{"compound": "Ta2V3Si", "space_group": "P63/mmc, hexagonal", "method": "PBE", "density of states within about 0.4 eV of the Fermi level [states/eV per atom]": 1.046}
{"compound": "SiGe2C2", "space_group": "Cm, monoclinic", "method": "GFN1-xTB (tight binding)", "remark": "doubtful: the cell and its end members may not have kept one structure", "energy of mixing from Si3C2 and Ge3C2 in the Cm structure [meV/atom]": 189.3}
{"compound": "Al2NP", "space_group": "P-4m2, tetragonal", "system": "(1 0 0) face, film thickness 16.0 Å", "method": "PBEsol+D3", "electron affinity [eV]": 4.17}
{"compound": "wurtzite ZnSe", "space_group": "P63mc", "system": "(10-10) surface, 10.4 Å film", "measured": "bulk ZnSe (wurtzite, P63mc): band gap = 2.8 eV", "method": "HSE06@PBE", "calculated band gap [eV]": 2.71}
{"compound": "ordered W0.5Mo0.5Te2", "space_group": "P-6m2, hexagonal", "system": "neutral tellurium-on-molybdenum antisite defect (Te_Mo), 24 atoms per supercell, pure elements as reference", "method": "optB88-vdW", "remark": "doubtful: it includes the strain energy of another functional's geometry", "formation energy [eV]": 3.21}
{"compound": "Li2RhGa", "space_group": "F-43m, cubic", "system": "neutral lithium vacancy (V_Li) (next to 4 Ga and 4 Li), 32-atom simulation cell", "method": "PBEsol", "mean outward shift of the defect site's first shell of neighbours [Å]": -0.136, "largest shift of a host atom [Å]": 0.179}
{"compound": "ordered K0.5Na0.5H", "space_group": "P4/mmm, tetragonal", "method": "PBEsol+D3", "volume [Å³ per atom]": 17.9}
{"compound": "ordered In0.4Ga0.6As", "space_group": "Cm, monoclinic", "system": "silicon dopant on an indium site (Si_In) (site 1 of 2), 1-in-6 replacement", "method": "PET-MAD-S 1.6 (machine-learned potential)", "substitution energy [eV]": 0.50}
{"compound": "ZrMoTe4", "space_group": "P21/m, monoclinic", "method": "LDA", "density of states within about 0.4 eV of the Fermi level [states/eV per atom]": 0.469}
{"compound": "α-tin monoselenide", "space_group": "Pnma, orthorhombic", "measured": "hole mass = 0.15 m_e (orthorhombic, distorted NaCl)", "method": "rev-vdW-DF2", "hole mass (harmonic mean over directions) [m_e]": 0.451}
{"compound": "Cs4SnTe4", "space_group": "P-43m, cubic", "method": "PBE", "remark": "doubtful: it includes the strain energy of another functional's geometry", "formation energy [eV per atom]": -0.81}
{"compound": "beta-tin nitride", "system": "(0001) face, film thickness 5.2 Å", "method": "PBEsol", "mean distance to the nearest neighbour [Å]": 2.010, "distance between the film's outermost nuclei [Å]": 4.799, "shortest distance between two atoms [Å]": 1.938}
{"compound": "α-LiSiNO", "system": "(1 0 0) face, film thickness 13.0 Å", "method": "WC", "electron affinity [eV]": 2.40}
{"compound": "B11 ZrAg", "space_group": "P4/nmm, tetragonal", "system": "neutral zirconium vacancy (V_Zr), 32-atom simulation cell", "method": "r2SCAN", "mean outward shift of the defect site's first shell of neighbours [Å]": -0.076, "largest shift of a host atom [Å]": 0.241}
{"compound": "BaCd2P2", "space_group": "P-3m1", "measured": "band gap = 1.46 eV (powder, photoluminescence)", "method": "HSE06@PBE", "calculated band gap [eV]": 1.39}
{"compound": "CrAlO2Cl2", "space_group": "Pmm2, orthorhombic", "method": "MACE-MPA-0+D3(BJ) (machine-learned potential)", "shear modulus (Hill average) [GPa]": 19.89, "Young's modulus (Hill average) [GPa]": 49.79, "Poisson's ratio (Hill average)": 0.252}
{"compound": "NbWSe3S", "space_group": "Cm, monoclinic", "method": "PBE+D3(BJ)", "remark": "doubtful", "density of states within about 0.4 eV of the Fermi level [states/eV per atom]": 0.481}
{"compound": "half-Heusler LuPtBi", "method": "PBE", "density of states within about 0.4 eV of the Fermi level [states/eV per atom]": 0.077}
{"compound": "WSiC2", "space_group": "P3m1, trigonal", "system": "neutral carbon-on-tungsten antisite defect (C_W) (site 2 of 2), (0001) biaxial strain ε = -0.5% (indexed on the ordered crystal's axes), 32 atoms per cell", "method": "PBEsol", "density of states within about 0.4 eV of the Fermi level [states/eV per atom]": 0.300}
{"compound": "VPt2Se6", "space_group": "C2/m, monoclinic", "method": "PBE+D3(BJ)", "lattice constant a [Å]": 19.06, "lattice constant b [Å]": 3.658, "lattice constant c [Å]": 5.173, "density [g/cm³]": 8.424, "β of the conventional cell [°]": 90.29, "mean spacing of the layers [Å]": 5.173}
{"compound": "Ge2Sb2Te5", "space_group": "Cm", "method": "PET-OMat-S (machine-learned potential)", "volume [Å³ per atom]": 32.3}
{"compound": "ordered Rb0.5K0.5Cl", "space_group": "P4/mmm, tetragonal", "method": "MACE-MPA-0 (machine-learned potential)", "volume [Å³ per atom]": 35.1}
{"compound": "BaHCl", "system": "(100) film, about 9 Å thick, with Pb for the outermost Ba", "method": "HSE06@PBE", "calculated smallest direct gap [eV]": 3.045}
{"compound": "W2MoSi6", "space_group": "Fmmm, orthorhombic", "system": "neutral silicon vacancy (V_Si) (next to 1 Mo, 5 Si and 4 W), 27 atoms per supercell, pure elements as reference", "method": "r2SCAN", "formation energy [eV]": 2.85}